{"compound": "3R-WS2", "space_group": "R3m", "system": "[1-100]–[11-20] shear strain: +4.5%", "method": "HSE06+D3(BJ)", "computed smallest direct gap [eV]": 2.349, "expt.": "unstrained WS2 (3R, R3m): smallest direct gap = 2.06 eV (77 K, A exciton transition energy, exciton binding not added)"}
{"compound": "ordered PbZnS1.5Te0.5", "space_group": "P3m1", "method": "LDA", "computed smallest direct gap [eV]": 0.740}
{"compound": "LiKS", "space_group": "P-6m2", "method": "r2SCAN+D3(BJ)", "computed smallest direct gap [eV]": 3.264}
{"compound": "Sn2CdBeAs4", "space_group": "I-4", "method": "PBEsol", "remark": "doubtful: the gap is so narrow that the bands may be crossed or inverted", "computed smallest direct gap [eV]": 0.085}
{"compound": "In2GaAl3As6", "space_group": "C222", "method": "GW (G0W0 from r2SCAN)", "computed smallest direct gap [eV]": 1.763}
{"compound": "orthorhombic BaSi2", "system": "-1.6% (010) biaxial strain", "method": "GLLB-SC", "computed smallest direct gap [eV]": 1.656, "expt.": "BaSi2 (Pnma): smallest direct gap = 1.39 eV (film, 500 nm, 295 K, direct absorption edge from photocurrent spectrum)"}
{"compound": "MgCd2O3", "space_group": "P-3m1", "method": "WC", "computed smallest direct gap [eV]": 0.612}
{"compound": "AuBSe2", "space_group": "I-42d", "method": "SOGGA11", "computed smallest direct gap [eV]": 1.082}
{"compound": "SnNa2F6", "space_group": "P-31m", "method": "DD-r2SCANH", "computed smallest direct gap [eV]": 12.05}
{"compound": "Ga2CuAgTe3S", "space_group": "Cm", "system": "+3% (001) biaxial strain, out-of-plane dimension fixed", "method": "HSE06", "computed smallest direct gap [eV]": 0.388}
{"compound": "MgHg3SSe2Te", "space_group": "Cm", "system": "+2.4% biaxial strain in the (100) plane, other dimensions held", "method": "PBEsol0", "computed smallest direct gap [eV]": 1.113}
{"compound": "beta-WO3", "space_group": "Pbcn", "system": "P = 3 GPa", "method": "r2SCAN+rVV10+SOC", "computed smallest direct gap [eV]": 1.921, "expt.": "WO3 (P21/c) at ambient pressure: smallest direct gap = 3.5 eV (direct optical gap, photoelectrochemical)"}
{"compound": "27R-SiC", "system": "+1.6% (0001) biaxial strain", "method": "vdW-DF2", "computed smallest direct gap [eV]": 3.620, "expt.": "unstrained SiC (3C, F-43m): smallest direct gap = 6.0 eV (298 K)"}
{"compound": "ordered SnS0.5Se0.25Te0.25", "space_group": "P4mm", "method": "r2SCAN", "remark": "doubtful: the gap is so narrow that the bands may be crossed or inverted", "computed smallest direct gap [eV]": 0.236}
{"compound": "Cu2CaSiS4", "space_group": "I-42m", "method": "HSEsol", "computed smallest direct gap [eV]": 3.127}
{"compound": "Bi2Cs2O5", "space_group": "P1", "system": "[100] axis strained uniaxially by -2.25%", "method": "evGW0@r2SCAN", "computed smallest direct gap [eV]": 3.312}
{"compound": "1T-HfSe2", "space_group": "P-3m1", "system": "[1-100] axis strained uniaxially by -1.6%", "method": "rev-vdW-DF2", "computed smallest direct gap [eV]": 1.315, "expt.": "unstrained HfSe2 (1T, P-3m1): smallest direct gap = 2.02 eV (reflectivity)"}
{"compound": "KIF2", "space_group": "P63/mmc", "system": "-1.5% (10-10) biaxial strain", "method": "GLLB-SC", "computed smallest direct gap [eV]": 3.600}
{"compound": "InGaAl2N4", "space_group": "R-3m", "system": "at 20 GPa", "method": "DD-RSH-CAM", "computed smallest direct gap [eV]": 5.121}
{"compound": "In4LiI5", "space_group": "R-3m", "method": "HISS+SOC", "computed smallest direct gap [eV]": 1.949, "hole mass (harmonic mean over directions) [m_e]": 0.282}
{"compound": "ZnCd5MgTe7", "space_group": "R3m", "method": "HSEsol", "computed smallest direct gap [eV]": 1.535}
{"compound": "SnZnNa2STe3", "space_group": "Cm", "system": "with the lattice vectors of Ag2ZnSnSTe3", "method": "HISS", "computed smallest direct gap [eV]": 1.616}
{"compound": "PbSnSe2", "space_group": "P63mc", "method": "rVV10", "remark": "doubtful: it relaxed to a cell whose proportions differ from the given one's by over 8%", "computed smallest direct gap [eV]": 1.183}
{"compound": "Al4GaInAs6", "space_group": "P3m1", "method": "HSE06", "computed smallest direct gap [eV]": 1.391}